First-principles data

We ran LDA on ScN (scandium(III) nitride) in Fm$\bar{3}$m (in the InN lattice) and found that its bulk modulus is 130 GPa. In experiments on ScN (Fm-3m), the bulk modulus is 221 GPa (powder, synchrotron XRD in a diamond anvil cell to 53.9 GPa).
We ran PET-MAD-S 1.6 (machine-learned potential) on HgSnSeTe in P4/mmm and found that its formation energy is -0.2 eV/atom.
When Re₂SSe₃ in P3m1, trigonal is calculated with PBEsol, the density of states within about 0.2 eV of the Fermi level is 0.710 states/eV per atom.
We ran PBE on Ag3AuIn4N4I4 in C2 (+1.2% uniaxial strain along [010]) and found that its lattice constant a is 7.754 Å, its lattice constant b is 13.15 Å, its lattice constant c is 7.940 Å, its density is 6.332 g/cm³, its mean distance to the nearest neighbour is 2.336 Å and its shortest distance from Au to its first shell of neighbours is 2.098 Å.
When YLuSi2O7 in C2 (+2.25% uniaxial strain along [010]) is calculated with HSE06@PBE, the theoretical smallest direct gap is 6.680 eV.
We ran PBE+D3(BJ) on β-Sb2Te3 in C2/m (at 1.5 GPa) and found that its lattice constant a is 14.96 Å, its lattice constant b is 4.197 Å, its lattice constant c is 9.389 Å, its density is 7.076 g/cm³, its mean distance to the nearest neighbour is 2.885 Å and its shortest distance from Sb to its first shell of neighbours is 2.875 Å. When Sb2Te3 (rhombohedral, R-3m) at ambient pressure is measured, the density is 6.5 g/cm³.
We ran PBEsol on brownmillerite Sr$_2$In$_2$O$_5$ in Ima2 (+1.6% axial strain along [100] at fixed cross-section) and found that its energy relative to the unstrained cell is 1.632 meV/atom and its uniaxial stress, positive in tension is 2.409 GPa.
We ran LDA on Na$_3$AgO in Pm$\bar{3}$m (remark: doubtful: the gap is so narrow that the bands may be inverted) and found that its electron effective mass is 0.17 m_e.
When V$_9$Tc$_4$P in P6$_3$/mmc is calculated with PBE, the lattice constant a is 7.525 Å and the lattice constant c is 8.145 Å.
We ran PBEsol on TiSiC$_2$ in R3m and found that its lowest optical phonon at the zone centre (negative if imaginary) is 164.3 cm⁻¹, its mean electronic relative permittivity is 13.30 and its long-wavelength refractive index (mean over directions) is 3.647.
When LiAuS2 in C2/c is calculated with SevenNet-0 (machine-learned potential), the formation energy is -0.4 eV/atom.
We ran HSE06@PBE on Sr2ZrSnO6 in I4/m and found that its theoretical band gap is 6.0 eV.